PBEsol run on NiAl (R-3m), (10-10) surface, 6.2 Å film finished: surface energy = 1.62 J/m2
LDA run on ordered ZnSe₀.₈Te₀.₂ (R3m, No. 160), (112̄0) slab, 6.0 Å slab finished: surface energy = 0.50 J/m2
r2SCAN+D3(BJ) run on ordered Hf₀.₈Zr₀.₂Se₂ (C2/m, No. 12) finished: E_f = -1.57 eV per atom
GFN1-xTB (tight binding) run on BN (P6̄m2, No. 187), neutral interstitial O atom (Oᵢ), simulation box of 36 atoms finished: calculated largest eigenvalue gap in the neighborhood of the Fermi level = 3.739 eV, calculated gap between the highest occupied and lowest unoccupied levels = 3.739 eV [experimental value: undoped BN (P-6m2): optical gap 6.04 eV (deep-UV cryogenic micro-photoluminescence of the exciton)]
r²SCAN run on InGaAlSb₃ (Cm, No. 8), (010) slab, 19.9 Å slab finished: electron affinity = 3.96 eV
PBEsol run on ordered ZnSe₀.₂₅S₀.₇₅ (P4̄3m, No. 215) finished: Voigt–Reuss–Hill shear modulus = 33.26 GPa, aggregate Young's modulus Y (VRH) = 86.96 GPa, elastic stiffness c11 = 102.8 GPa, elastic stiffness c12 = 61.53 GPa, elastic stiffness c44 = 45.79 GPa, Poisson's ratio (Voigt–Reuss–Hill average) = 0.307
SCAN run on BaSrZrSnO₆ (I4̄, No. 82) (remark: doubtful) finished: hole eff. mass (directional harmonic avg.) = 1.898 m₀
PBE run on CdZn₅S₅Se (P3m1, No. 156), neutral S vacancy (V_S) (site 1 of 5), vs. pure elements, 36 atoms/cell finished: E_f = 3.49 eV
PBEsol run on Sc2InAl3N6 (Cm), neutral N vacancy (next to 2 Al, 2 In and 2 Sc), 36-atom cell, from the pure elements finished: E_f = 2.88 eV
optB88-vdW run on FeCoO₄ (P2/m, No. 10), nanosheet, 2-layer slab finished: workfunction = 7.73 eV
PBE run on L12 MnNi₃ (Pm3̄m, No. 221), (111) slab, 6.2 Å slab finished: workfunction = 4.76 eV
RPBE run on t-ZrO₂, (100) slab, 3.6 Å slab finished: electron affinity = 2.70 eV [experimental value: ZrO2 (phase not stated): electron affinity 2.07 eV]
SevenNet-0 (machine-learned potential) run on fcc Cu, (111) slab, 12.6 Å slab finished: surface energy = 1.30 J/m2 [experimental value: Cu (Fm-3m): mean surface energy 1.72 J/m² (solid at melting point)]
PBEsol run on Mg₃SSe₂ (I4̄m2, No. 119), (100) slab, 6.2 Å slab finished: calculated band gap = 2.61 eV
SevenNet-0 (machine-learned potential) run on CdZn₅Se₆ (P3m1, No. 156) finished: elastic stiffness c44 = 16.66 GPa
PBE+D3(BJ) run on 3R-NbS₂, nanosheet, 2-layer slab finished: cleavage energy = 0.58 J/m2
PBE+D3(BJ) run on InAl₂Sb₃ (Imm2, No. 44), (010) slab, 6.7 Å slab (remark: doubtful: it includes the strain energy of another functional's geometry) finished: surface energy = 0.75 J/m2
r²SCAN run on alpha-PbO2-type SnO₂, (001) slab, 7.9 Å slab finished: mean NN distance = 2.013 Å, slab thickness between the outermost nuclei = 7.044 Å, shortest interatomic distance = 1.967 Å
PBEsol run on ordered Zr₀.₅Ti₀.₅O₂ (P2₁/m, No. 11), (010) slab, 7.7 Å slab finished: calculated band gap = 3.78 eV [experimental value: bulk Zr0.5Ti0.5O2 (alloy, Pbcn): band gap 3.65 eV (diffuse reflectance at room temperature)]
MACE-MPA-0+D3(BJ) (machine-learned potential) run on InAlN2 (P3m1), neutral N interstitial, 36-atom cell, from the pure elements (remark: doubtful) finished: E_f = 2.03 eV
PBEsol run on TiSi (Cmmm, No. 65), (100) slab, 10.8 Å slab finished: surface energy = 1.76 J/m2
MACE-MPA-0 (machine-learned potential) run on MnCuAl₄ (I422, No. 97), neutral Cu vacancy (V_Cu), vs. pure elements, 24 atoms/cell finished: E_f = 0.79 eV
r2SCAN+D3(BJ) run on Li₆SiWS₈ (P4̄2m, No. 111), neutral Li vacancy (V_Li) (site 2 of 3), simulation box of 32 atoms (remark: doubtful: the average over energy may be far from the value at the Fermi level itself, and can even change the other way) finished: density of states N(E) averaged over approximately E_F ± 0.4 eV = 0.281 states/eV per atom
LDA run on anosovite-type Ta₃N₅, (001) slab, 10.3 Å slab (remark: doubtful: it includes the strain energy of another functional's geometry) finished: surface energy = 2.10 J/m2
LDA run on Si₃N₄, (0001) thin film, ≈7 Å thick, N → P substitution at the outermost N sites finished: electron affinity = 4.59 eV
LDA (VWN) run on YCl (R-3m), sheet, 1 layer finished: density of states N(E) averaged over approximately E_F ± 0.2 eV = 1.549 states/eV per atom
PET-MAD-S 1.6 (machine-learned potential) run on Zr₂Au (I4/mmm, No. 139), (100) slab, 6.6 Å slab finished: surface energy = 1.98 J/m2
revPBE+D3(BJ) run on rutile-type SiO₂, neutral Si vacancy (V_Si), in the oxygen-rich limit, using a cell of 24 atoms (remark: doubtful: it includes the strain energy of another functional's geometry) finished: E_f = 6.00 eV
MACE-MPA-0+D3(BJ) (machine-learned potential) run on PbZnSSe (P3m1) finished: B_0 = 20 GPa
PBEsol run on Zn₄Te₂SeS (P4̄2m, No. 111) finished: volume per atom = 24.2 Å^3/atom
PET-OMat-S (machine-learned potential) run on CeMn₂Ge₂ (I4/mmm, No. 139), (100) slab, 3.9 Å slab finished: surface energy = 1.47 J/m2
revPBE run on diamond-cubic Ge (remark: doubtful) finished: Voigt–Reuss–Hill shear modulus = 38.47 GPa, aggregate Young's modulus Y (VRH) = 94.25 GPa, elastic stiffness c11 = 96.50 GPa, elastic stiffness c12 = 37.42 GPa, elastic stiffness c44 = 45.91 GPa, Poisson's ratio (Voigt–Reuss–Hill average) = 0.225 [experimental value: shear modulus 54.5 GPa (isotropic aggregate from single-crystal elastic constants), Young's modulus 131.6 GPa (isotropic aggregate from single-crystal elastic data), C11 129 GPa (single crystal, 300 K), C12 48.26 GPa, C44 67.1 GPa (at room temperature, by ultrasonic waves, on a single crystal), Poisson's ratio 0.278 (cubic)]